Computed values

Compound  Space group  Method  Least direct gap by QSGW [eV]  lab value
layered hexagonal MgMoN2  -  QSGW  2.39  -
MgGa2GeN4  I-42m  QSGW  4.57  -
rhombohedral ZnInAsSe  R3m, no. 160  QSGW  1.49  -
ZnPo  F-43m  QSGW  0.79  -
TlPt2Se3  P-3m1  QSGW  0.99  -
tetragonal Ga2SiSe  I-42d, no. 122  QSGW  2.17  -
YAB (YAl3(BO3)4)  R32  QSGW  10.46  optical gap 7.5 eV (ultraviolet transmission cutoff)
wurtzite indium(III) antimonide  -  QSGW  0.43  InSb (ZnS type, F-43m): band gap 0.17 eV (298 K)
orthorhombic sodium metagermanate (Na2GeO3)  Cmc2_1, no. 36  QSGW  8.41  -
monoclinic OsSbTe  P2_1/c, no. 14  QSGW  1.53  -
AgZnGaTe3  Cm  QSGW  1.44  -
orthorhombic copper mercury aluminum telluride (CuHg2AlTe4)  Pmn2_1, no. 31  QSGW  1.27  -